| compound | symmetry | case | method | remark | result | measured |
|---|---|---|---|---|---|---|
| Hf3SSe5 | P3m1, #156 | under 2 GPa | PET-OMAD-S+D3(BJ) (machine-learned potential) | without LO-TO splitting | highest Γ-point phonon frequency 318 cm^-1 | - |
| PbBe2Ge2 | P4/nmm | +1.5% uniaxial strain along [100] | PBEsol | - | average volume per atom 16.8 Å³ per atom | - |
| InAs | Pa-3, #205 | - | PBEsol | - | average volume per atom 25.6 Å³ per atom | InAs (F-43m): volume 27.79 Å³/atom (diffraction) |
| MnCoAgSn | F-43m | - | SevenNet-l3i5 (machine-learned potential) | - | lowest q = 0 optical phonon frequency ν_opt (minus sign if imaginary) 82.91 cm^-1 | - |
| Pb2CGe | P-4m2 | - | PBE | - | average volume per atom 25.8 Å³ per atom | - |
| SbNbSe4 | P-6m2, #187 | - | rVV10 | - | near-Fermi-level density of states (DOS, window half-width ≈ 0.2 eV) 0.828 states/eV per atom; Voigt–Reuss–Hill shear modulus 9.26 GPa; Hill Young's modulus E_H 25.70 GPa; C11 94.13 GPa; C12 37.31 GPa; C13 18.60 GPa | - |
| Mg3Ni3As4 | P-43m | - | MACE-MPA-0 (machine-learned potential) | - | formation energy per atom -0.28 eV per atom | - |
| Cu | I4/mmm | at 9 GPa | ADP (force field) | - | average volume per atom 11.1 Å³ per atom | Cu (Fm-3m) at ambient pressure: volume 11.81 Å³/atom (diffraction) |